Compound, Space group, Functional, Remark, Result, observed
LaN, Pnma, r2SCAN, -, volume per atom 19 A^3/atom, LaN (Fm-3m): volume 18.50 Å³/atom (diffraction)
alpha-PbO2-type MgH2, -, r2SCAN, -, magnetic moment per atom 0.0 μ_B/atom, -
Ni2LuHo2, C2/m, r2SCAN, 4f moments left out; the magnetic order is undecided, magnetic moment per atom 0.0 μ_B/atom, -
sulfur in Al36Ga12N48, -, "VASP (PBEsol, Makov-Payne)", -, depth of the (+/−) charge transition level -0.585 eV; optical ionization energy 0.165 eV, -